First-principles data

Crystal  Space group  System  Functional  Remark  Result  measured
GaIn3As2P2  Amm2  -  DFT-PBEsol  -  V/N 25.3 Å3/atom  -
VTi2CN2  P3m1  neutral point defect Vac_N (next to 6 Ti), 24-atom cell  DFT (r2SCAN)  -  average DOS within approximately ±0.4 eV of the Fermi level 0.463 states/eV per atom  -
Hf2TiC3  I4/mmm  (110) surface, 9.1 Å film  r2SCAN+rVV10  -  surface energy 2.05 J/m2  -
3R-MoSSe  -  two-dimensional structure, 4 layers  hybrid DFT (HSE06)  doubtful: the step to a band edge, which was taken from another method's bands, may not hold here  computed smallest direct gap 0.513 eV  -
CdMg2Se2S  Cmc21  -  DFT (LDA)  -  electron band mass 0.17 m_e  -
C14 TaCo2  P63/mmc  (10-10) surface, 4.1 Å film  DFT (r2SCAN)  -  electron work function 4.10 eV  -
rock-salt HfN  Fm-3m  -  PET-OMat-S (machine-learned potential)  -  V/N 11.6 Å3/atom  volume 11.53 Å³/atom (diffraction)
WSeTe  P63mc  two-dimensional structure, 2 layers  DFT (LDA)  doubtful  valence band maximum below the vacuum level 4.16 eV  -
β-quartz germanium oxide  -  -  HSE06@PBE  -  computed energy gap 4.86 eV  GeO2 (rutile, P42/mnm): band gap 4.6 eV (single crystal, spectroscopic ellipsometry)
MgScB4 (magnesium scandium boride)  Pmmm  neutral point defect Sc_Mg, 24-atom cell, from the pure elements  MACE-MPA-0 (machine-learned potential)  -  defect formation energy -2.13 eV  -
SnSi2CGe2  Imm2  (100) surface, 5.4 Å film  DFT (LDA)  -  average DOS within approximately ±0.2 eV of the Fermi level 0.303 states/eV per atom  -
ordered Ge0.5Si0.5O2  Pmmm  -  DFT-PBEsol  -  harmonic average of the effective mass of holes over crystal directions 1.327 m_e  -
ordered Sc0.5Ga0.5N  R-3m  point defect Si_N, 1 in 14  hybrid DFT (HSE06)  doubtful  net μ_spin per cell 0.000 μB; maximum local spin moment 0.000 μB  -
ordered Rb0.5Li0.5F(001) slab  C2/c  3.9 Å film  DFT-PBE  doubtful: it includes the strain energy of another functional's geometry  surface energy 0.35 J/m2  -
Hf-Ta compound HfTa  R-3m  (11-20) slab, 10.6 Å film  DFT-PBEsol  -  mean nearest-neighbour distance 2.873 Å; slab thickness between the outermost nuclei 9.171 Å; minimum distance between any two atoms 2.715 Å  -
InGaO3 (indium gallium oxide)  R-3  (0001) slab, 4.7 Å film  PBE+D3  -  electron affinity (EA) 4.00 eV  -
Zr2CSn MAX phase  P63/mmc  (11-20) surface, 8.4 Å film  DFT-PBE  -  average DOS within approximately ±0.2 eV of the Fermi level 0.488 states/eV per atom  -
zirconium(IV) silicate(110) slab  F-43m  8.8 Å film  DFT-PBEsol  -  valence band maximum below the vacuum level 5.90 eV  -
ordered In0.5Al0.5N  Pm  -  SevenNet-0 (machine-learned potential)  -  E_form -0.60 eV/atom  -
ordered AlP0.4As0.6  I-4m2  -  r2SCAN+rVV10  doubtful: it includes the strain energy of another functional's geometry  E_form -0.65 eV/atom  -
Ga3AsSb2(010) slab  Imm2  19.0 Å film  DFT-PBE  -  electron affinity (EA) 4.22 eV  -
Bi2Sb2SeTe5  Cm  -  DFT (r2SCAN)  doubtful: it includes the strain energy of another functional's geometry  E_form -0.20 eV/atom  -
sodalite-type magnesium monoxide(001) slab  -  3.8 Å film  rigid-ion Morse (force field)  -  surface energy 1.60 J/m2  MgO (rock-salt, Fm-3m): surface energy 1.2 J/m² ((001) face)
ordered GaP0.5As0.5(11-20) slab  P3m1  7.8 Å film  revPBE  -  electron affinity (EA) 3.69 eV  -